Simulation summary

Compound, Space group, Case, Method, Remark, Highest-frequency Γ mode without LO–TO splitting [cm^-1], expt.
Cu1 O1 S1 Sc1, Pmm2, -, PBE, without LO-TO splitting, 440, -
Mg2 O3 Zn1, Pmmm, -, PBEsol, without LO-TO splitting, 604, -
RbNbO₃ (rubidium niobate), Pm, keeping the KNbO₃ lattice, PBEsol, without LO-TO splitting, 561, -
ZnO (zinc oxide), -, uniaxially strained by +2% along [11̄00], LDA, without LO-TO splitting, 547, "unstrained ZnO (P63mc): highest zone-centre phonon 551.7 cm⁻¹ (single crystal, 10 K, inelastic neutron scattering)"
BaSrTi₂O₆ (BST50), R3m, -, r2SCAN+D3(BJ)-ATM, without LO-TO splitting, 811, -
Nb5P6, P63/mcm, -, SevenNet-l3i5 (machine-learned potential), without LO-TO splitting, 398, -
hcp magnesium, P6₃/mmc, -, MEAM (force field), without LO-TO splitting, 248, "highest zone-centre phonon 7.23 THz (hcp, 290 K, Γ3+ mode, from force-constant fit to measured phonon data)"
Ga2 Se1 Te1, P3m1, "+1.6% (0001) biaxial strain, out-of-plane dimension fixed", PBE+D3(BJ), without LO-TO splitting, 286, -
Cd1 Mg6 Se2 Te5, R3m, -, MACE-MPA-0 (machine-learned potential), without LO-TO splitting, 283, -
beta-tin silicon, I4₁/amd, uniaxially strained by +1.5% along [110], GFN1-xTB (tight binding), without LO-TO splitting, 284, "unstrained Si (diamond cubic, Fd-3m): highest zone-centre phonon 520 cm⁻¹ (single crystal, micro-Raman)"
Re7 W1, Pmmm, -, PET-OMat-S (machine-learned potential), without LO-TO splitting, 183, -
Ni₂TiO₄ (nickel orthotitanate), Fd3̄m, -, PET-OMat-S (machine-learned potential), without LO-TO splitting, 741, -
O6 Si2 Ti1, C222, -, rigid-ion Morse (force field), without LO-TO splitting, 1065, -
MgSnN2, R3m, -, PW91, without LO-TO splitting, 634, -
Mo3 N4 W1, P6̄m2, -, PET-OMAD-S (machine-learned potential), without LO-TO splitting, 640, -
As1 In5 N2 P2, Cm, -, PET-OMAD-S (machine-learned potential), without LO-TO splitting, 524, -
Al2 Ga1 In1 N12 Sc8, P1̄, biaxially strained by -1.5% in the (001) plane, r2SCAN, without LO-TO splitting, 741, -
FePd, R-3m, -, MEAM (force field), without LO-TO splitting, 172, -
HfS₂ (hafnium disulfide), -, "two-dimensional structure, uniaxially strained in-plane by +3%, normal to a shortest lattice vector, remaining dimensions unchanged", PBE, without LO-TO splitting, 308, -
PbSrHf2O6, P4mm, -, PBEsol, without LO-TO splitting, 758, -
rock-salt cadmium oxide, -, "uniaxial [110] strain of +1.6%, laterally clamped", PET-OMat-S (machine-learned potential), without LO-TO splitting, 232, "unstrained CdO (rocksalt, Fm-3m): highest zone-centre phonon 262 cm⁻¹ (infrared measurements)"
Ge1 S1 Se1, -, "two-dimensional structure, -3% equibiaxial in-plane strain", PBE, "doubtful: the k-mesh, or the interpolation on it, may be too coarse; without LO-TO splitting", 368, -
Cu2 Ir1, I4/mmm, -, PBE, without LO-TO splitting, 226, -
CaAl2, I4/mmm, -, PET-OMat-S (machine-learned potential), without LO-TO splitting, 272, -